Calculated properties

Within HSE06, Cs2KMoBr6 [Fm-3m, No. 225] is found to have a lattice constant a of 11.49 Å, a density of 3.849 g/cm³, a mean distance to the nearest neighbour of 2.948 Å and a mean distance from Br to its nearest neighbour of 2.598 Å.

Within GGA-PBEsol, BaZnAl3 [I-4m2, No. 119] is found to have a density of states within about 0.2 eV of the Fermi level of 0.344 states/eV per atom, a shear modulus (Hill average) of 34.27 GPa, a Young's modulus (Hill average) of 85.15 GPa, an elastic constant C11 of 96.68 GPa, an elastic constant C12 of 17.89 GPa and an elastic constant C13 of 44.65 GPa.

Within r²SCAN, the (001) surface of HfTi4N4 [I4/m] (4.2 Å film) is found to have a surface energy of 1.6 J/m².

Within r²SCAN+D3(BJ), Hf2Zr2VSe10 [C2/m, No. 12] is found to have a mean spacing of the layers of 6.088 Å.

the (010) YScIn2N4 surface [P2_1/m, No. 11] (5.0 Å film) was studied in r²SCAN, where its ionization energy equals 4.0 eV.

Within HSE06, the (100) SrPdMnGe2 surface [I-4m2, No. 119] (8.5 Å film) is found to have a magnetic moment of 0.7 μB per atom.

Within r²SCAN+D3(BJ)-ATM, neutral interstitial Pd (Pd_i) in BaPt4Pd8 [C2/m, No. 12] (26-atom cell, from the pure elements) is found to have a formation energy of 1.5 eV.

Within LAK, half-Heusler ZrPdGe is found to have a hole mass (harmonic mean over directions) of 0.468 m_e.

Ba4Zn3AgPb4 [Imm2, No. 44] was studied in SevenNet-l3i5 (machine-learned potential), where its shear modulus (Hill average) equals 12.14 GPa, its Young's modulus (Hill average) equals 32.18 GPa, its highest zone-centre vibration of the computed cell equals 137.6 cm⁻¹, its energy of mixing from BaZnPb and BaAgPb in the P63/mmc structure equals -2.767 meV/atom, its Poisson's ratio (Hill average) equals 0.326 and its longitudinal speed of sound in a polycrystal equals 2.630 km/s.

Within GGA-PBEsol, the (100) Au4GaSnSb2 surface [I4/mmm, No. 139] (5.6 Å film) (remark: doubtful) is found to have a density of states within about 0.2 eV of the Fermi level of 0.543 states/eV per atom.

F incorporated on the O sublattice (FO) in Sc3ZnO [Pm-3m, No. 221] (1 in 7) was studied in r²SCAN, where its density of states within about 0.4 eV of the Fermi level equals 0.466 states/eV per atom.

Within GGA-PBEsol, the (110) Mg4Pd5Au surface [P4/mmm, No. 123] (6.8 Å film) is found to have a surface energy of 1.2 J/m².

Within HSE06, Sr7PbO8 [Fm-3m, No. 225] (remark: doubtful: it includes the strain energy of another functional's geometry) is found to have an energy of mixing from PbO and SrO in the Pbcm structure of 16.89 meV/atom.

Ag incorporated on the Mg sublattice (AgMg) in Rb2MgMnF6 [P4/mmm, No. 123] (1 in 4) was studied in r²SCAN (remark: not the ground state), where its calculated widest gap near the Fermi level equals 2.734 eV and its calculated gap between filled and empty levels equals 0.000 eV.

The (11-20) surface of Zr4GeC2As [P-6m2] (6.7 Å film) was studied in HSE03, where its density of states within about 0.2 eV of the Fermi level equals 0.476 states/eV per atom.

A neutral In-on-Ba antisite defect (InBa) (site 2 of 2) in Ba3In2WO9 [P-3m1, No. 164] (45-atom cell) was studied in r²SCAN, where its net spin moment of the cell equals 1 μB.

Within HSEsol, a (101)-cut slab of V8Pt (about 11 Å thick ({310} on the underlying cubic axes), with Nb for the outermost V) is found to have a calculated band gap of 0.0 eV.

A neutral Ag-on-Al antisite defect (AgAl) in Ag4Al3 [R3, No. 146] (28-atom cell, Ag-rich) was studied in r²SCAN+rVV10 (remark: doubtful: it includes the strain energy of another functional's geometry), where its formation energy equals -0.4 eV.

Within MACE-MPA-0 (machine-learned potential), the (100) Mg4Sn3 surface [Immm, No. 71] (6.5 Å film) is found to have a surface energy of 0.5 J/m².

Within r²SCAN, neutral interstitial Ge (Ge_i) in Sn2Si5C6Ge [P1, No. 1] (28-atom cell) is found to have a density of states within about 0.4 eV of the Fermi level of 0.123 states/eV per atom.

Cu2CdSiS4 [I-42m, No. 121] was studied in LDA, where its volume equals 18 Å³ per atom. Measurements on Cu2CdSiS4 (Pmn21) find a volume of 19.24 Å³/atom (diffraction).

Within GGA-PBEsol, Cu2Sn2AsP2Sb [C2, No. 5] is found to have a calculated band gap of 0.0 eV.

In2ZrCl6 [C2/m] was studied in r²SCAN (remark: doubtful), where its hole mass (harmonic mean over directions) equals 0.969 m_e.

the (11-20) BaCuBi surface [P-6m2, No. 187] (11.6 Å film) was studied in HSE06, where its electron affinity equals 3.0 eV.